Formula	Space group	System	Functional	Bulk elastic modulus [GPa]	experiment
rock-salt LaS	Fm$\bar{3}$m, #225	-	PBEsol+D3(BJ)	99	bulk modulus 89 GPa (powder, synchrotron X-ray diffraction in a diamond anvil cell)
NiAgAl	I4mm, #107	-	PET-OMat-S (machine-learned potential)	121	-
TlYS$_2$	R$\bar{3}$m, #166	-	GGA-PBEsol	52	-
cubic ZnS	-	-	GGA-PBE	68	bulk modulus 76.37 GPa (zincblende)
KF	Fm$\bar{3}$m, #225	-	PET-OMAD-S (machine-learned potential)	31	bulk modulus 30.5 GPa
TiWC	P3m1, #156	-	MACE-MPA-0 (machine-learned potential)	262	-
WTa$_2$Pt	P4/mmm, #123	-	r²SCAN	259	-
BaSb$_2$O$_6$	P$\bar{3}$1m, #162	-	GGA-PBEsol	94	-
GaAlNP	Pmm2	-	PET-MAD-S 1.6 (machine-learned potential)	124	-
Ti3WAl2C2	P3m1	-	PET-MAD-S 1.6 (machine-learned potential)	148	-
Zr2RuB	P63/mmc	-	GGA-PBEsol	161	-
Ti2MoB6	R-3m	-	GGA-PBE	274	-
ordered Cd$_{0.5}$Zn$_{0.5}$S	P$\bar{4}$m2, #115	biaxially strained by -2.4% in the (001) plane	GGA-PBEsol	75	-
NaYS$_2$	R$\bar{3}$m, #166	at 1 GPa	GGA-PBEsol	53	-
AgPt	P4/mmm, #123	-	PET-OMAD-S (machine-learned potential)	181	-
NbRu$_2$Al	Fm$\bar{3}$m, #225	at 9 GPa	PET-OMAD-S (machine-learned potential)	269	-
2H-YCuO2	P63/mmc	-	LDA	139	-
La$_2$PTe	P4/mmm, #123	-	GGA-PBEsol	71	-
RuCuAl$_4$	I422, #97	-	SevenNet-l3i5 (machine-learned potential)	106	-
wurtzite BeS	-	-	GGA-PBEsol	97	BeS (F-43m): bulk modulus 105 GPa
WMo3	P4/mmm	-	PET-OMAD-S (machine-learned potential)	269	-
TiRhAl2	P4/mmm	-	GGA-PBEsol	157	-
PtCu2Al	P-3m1	-	r²SCAN	170	-
NbMoSiC	P-6m2	-	r²SCAN	232	-